calcium manganese oxide (CaMnO2) (P4/mmm, no. 123) by PBEsol (remark: not the ground state) => reflectance at 589 nm 24.07 %, refractive index at 589 nm 1.551, extinction coefficient at 589 nm 1.290, refractive index at 193 nm 1.702, extinction coefficient at 193 nm 0.998
C20H12F2N4O4 (Cc) by HSE06+D3(BJ) (remark: doubtful: it includes the strain energy of another functional's geometry) => energy of formation -0.2 eV/atom
ZrMnO4 (P21/c), at 6 GPa by PET-OMat-S (machine-learned potential) => volume 11 Å³/atom
Co7AgNi2 (P3m1) by r²SCAN => energy of formation 0.1 eV/atom
sodium tin bromide (NaSnBr3) (P1, no. 1), Cm ordering, 14% unlike pairs by LDA => calculated band gap 2.6 eV
indium gallium aluminum nitride (InGa3Al2N6) (C222, no. 21) by PET-OMAD-S (machine-learned potential) => elastic Debye temperature 590.1 K
La2Pd4Pt2Al intermetallic (C2/m, no. 12), under uniaxial strain of +3.6% in the [001] direction, other dimensions fixed by CHGNet 0.3.0 (machine-learned potential) => energy relative to the unstrained cell 10.58 meV/atom, uniaxial stress, positive in tension 4.677 GPa
C14H24Pb2 (C2/m) by evGW0@r2SCAN => calculated smallest direct gap 7.120 eV
SrGeOSe2 (P212121) by HSE06 => calculated band gap 3.4 eV; vs measured: band gap 3.16 eV (UV-vis diffuse reflectance)
Ta3Al4 intermetallic (Immm, no. 71) by PET-OMat-S (machine-learned potential) => volume 17 Å³/atom
lithium zirconium rhodium germanide (LiZrRhGe) (F-43m, no. 216) by r²SCAN => volume 15 Å³/atom
Co5Ni intermetallic (Cmmm, no. 65) by EAM (force field) => bulk modulus 177 GPa
Pb5Se4Te (Immm, no. 71) by HSE06 => calculated band gap 0.8 eV
Ag2CuIn intermetallic (P4/mmm, no. 123) by MACE-MPA-0 (machine-learned potential) => shear modulus (Hill average) 21.81 GPa, Young's modulus (Hill average) 60.00 GPa, elastic constant C11 97.71 GPa, elastic constant C12 78.75 GPa, elastic constant C13 67.45 GPa, elastic constant C33 99.65 GPa
YCo2Mg3 intermetallic (P6/mmm, no. 191) by HSE06 => energy of formation 0.2 eV/atom
LiNbO3-type ZnGeO3 (R3c, no. 161), (11-20) biaxial strain, ε = -1.6% by PET-OMat-S (machine-learned potential) => volume 10 Å³/atom